DFT results

InCu2La2 in P4/mbm, no. 127 | r²SCAN+rVV10 | cell volume per atom: 24 Å³/atom [observed: volume = 24.39 Å³/atom (diffraction)]
W2NiP3 in C2/m, (100) surface | the study of a molecule's splitting in DFT (r²SCAN, on a path from the gas that only a learned potential relaxed) (remark: on the Ni4P side of (100)) | dissociative adsorption barrier of gas-phase H2S (r2SCAN): 0.00 eV